Calculated properties

According to PBEsol, ordered Si$_{0.125}$Ge$_{0.875}$ (P3m1, no. 156) (-1.5% uniaxial deformation along [0001]) has a mean transverse normal strain of 0.260 %.

At the LDA level, chalcopyrite silver aluminum diselenide (in the unit cell of AgGaSe$_{2}$) shows a m$_{e}$* of 0.10 m_e.

At the r2SCAN+D4 level, Sr$_{3}$SSe$_{2}$ (P$\bar{6}$m2, no. 187) (remark: doubtful: it includes the strain energy of another functional's geometry) shows a formation energy of -2.34 eV per atom.

At the PBE level, ordered MgPb$_{2}$S$_{2.5}$Se$_{0.5}$ (P3m1, no. 156) (in the unit cell of Mg$_{2}$Cd$_{4}$S$_{5}$Se) shows a m$_{e}$* of 0.88 m_e.

At the PBE level, ordered TlBr$_{0.5}$I$_{0.5}$ (P4/mmm, no. 123) shows a K$_{0}$ of 18 GPa.

At the TPSS level, In$_{2}$GaAsSb$_{2}$ (C2, no. 5) (C2 site ordering, fraction of unlike pairs = 56%) (remark: doubtful: it includes the strain energy of another functional's geometry) shows an energy difference ΔE with respect to the Imm2 ordered configuration of 8.651 meV per atom.

At the LDA (VWN) level, ordered Ta$_{0.5}$Nb$_{0.5}$P (Imm2, no. 44) (+1% uniaxial deformation along [010]) shows a computed band gap of 0.00 eV.

According to PBEsol, rutile-type vanadium difluoride has a computed band gap of 0.51 eV.

According to PBE, Mn3Co3Ni4 (P4mm) has a cell volume per atom of 11.0 A^3/atom.

According to MACE-MPA-0 (machine-learned potential), TiW (Cmmm, no. 65) ((010) biaxial strain, ε = -0.8%) has a cell volume per atom of 15.9 A^3/atom.

At the PBE+U level, CuNiAsO4 (P21/c) shows a formation energy of -1.29 eV per atom.

At the MACE-MPA-0 (machine-learned potential) level, BaCaCr2O6 (P4/mmm) (remark: not the ground state) shows a lowest optical phonon frequency at Γ (imaginary shown as negative) of -64.87 1/cm.

At the PET-OMAD-S (machine-learned potential) level, villiaumite (sodium fluoride) shows a cell volume per atom of 12.6 A^3/atom. In the lab, it shows a volume of 12.49 Å³/atom (341 K, diffraction).

At the PBE+D3(BJ) level, ordered SnS$_{1.75}$Te$_{0.25}$ (P3m1, no. 156) ((0001) biaxial strain, ε = -1.5%) shows a density of states within about 0.4 eV of the Fermi energy of 0.168 states/eV per atom, a strain energy E$_{s}$ of 4.629 meV per atom and an average of the two in-plane principal stresses (tension taken as positive) of -2.042 GPa.

According to PBE, AuAl$_{3}$ (Fm$\bar{3}$m, no. 225) has a cell volume per atom of 17.3 A^3/atom.

According to PBE, aluminium (Fm$\bar{3}$m, no. 225) has a N(E$_{F}$) of 0.413 states/eV per atom and an average electron speed at the Fermi level of 14.30 10⁵ m/s.

According to SevenNet-l3i5 (machine-learned potential), ordered Ba$_{0.5}$Sr$_{0.5}$RuO$_{3}$ (P4/mmm, no. 123) has a lowest optical phonon frequency at Γ (imaginary shown as negative) of 74.99 1/cm.

According to GW (G0W0@PBE), ordered Al$_{0.5}$Ga$_{0.5}$Sb (P3m1, no. 156) has a computed band gap of 0.74 eV.

At the r2SCAN+D3(BJ) level, ScB$_{5}$N$_{6}$ (P$\bar{6}$2m, no. 189) shows a crystallographic density D$_{x}$ of 2.677 g cm⁻³, a nearest-neighbor distance averaged over all atoms of 1.504 Å, a lattice parameter along the a axis of 4.613 Å, a unit-cell edge length c of 6.161 Å and an average of the 3 shortest interatomic distances from the Sc site of 1.952 Å.

According to r2SCAN, GeTi$_{3}$O$_{8}$ (P312, no. 149) (-1.5% uniaxial deformation along [0001]) (remark: without LO-TO splitting) has a top zone-centre optical mode of 1047 1/cm.

At the PET-OMat-S (machine-learned potential) level, Ti3Hf2C2N3 (I4/mmm) shows a cell volume per atom of 10.9 A^3/atom.

At the GFN1-xTB (tight binding) level, ordered Ge$_{0.25}$Si$_{0.75}$ (P3m1, no. 156) ((10$\bar{1}$0) biaxial strain, ε = +2%) shows a cell volume per atom of 23.2 A^3/atom.

According to PET-OMAD-S (machine-learned potential), tungsten triselenide (P4/nmm, no. 129) has a cell volume per atom of 32.4 A^3/atom.

According to AM05, Ag2PbGeTe4 (Ama2) (-2.4% biaxial strain in the (001) plane, other dimensions held) has a strain energy E$_{s}$ of 7.070 meV per atom and an average of the two in-plane principal stresses (tension taken as positive) of -1.585 GPa.

According to r2SCAN+rVV10, a two-dimensional (2D) nanosheet of ordered WSe$_{1.5}$S$_{0.5}$ (in-plane strain: +2%, biaxial) has a m$_{e}$* of 0.30 m_e.

At the LDA level, SnCdO$_{2}$ (P4/nmm, no. 129) shows a cell volume per atom of 15.2 A^3/atom.

According to PET-MAD-S 1.6 (machine-learned potential), magnesium difluoride (Pa$\bar{3}$, no. 205) has a formation energy of -3.80 eV per atom. In experiments on MgF2 (P42/mnm), the formation enthalpy is -3.813 eV/atom (298 K).

At the PBE level, tetragonal zirconium oxide ((110) biaxial strain, ε = +1.5%) (remark: without LO-TO splitting) shows a top zone-centre optical mode of 609 1/cm. When unstrained ZrO2 (tetragonal, P42/nmc) is measured, the highest zone-centre phonon is 648 cm⁻¹ (powder, Raman spectroscopy).

According to rev-vdW-DF2, ordered Mg$_{0.4}$Cd$_{0.6}$S$_{0.8}$Se$_{0.2}$ (Imm2, no. 44) has a harmonic average of the effective mass of holes over crystal directions of 0.463 m_e.

According to PBE, Hf$_{2}$Ti$_{2}$VSi$_{3}$ (Pm, no. 6) has a cell volume per atom of 16.5 A^3/atom.

At the GW (G0W0@PBE) level, GaBAsP (R3m, no. 160) (+1.5% uniaxial deformation along [1$\bar{1}$00]) shows a computed E$_{g}$^dir of 1.819 eV.

At the LDA (VWN) level, HfVGe$_{2}$ (R$\bar{3}$m, no. 166) shows a density of states within about 0.2 eV of the Fermi energy of 0.798 states/eV per atom, an average electron speed at the Fermi level of 2.693 10⁵ m/s and a largest on-site spin moment of 0.000 μB.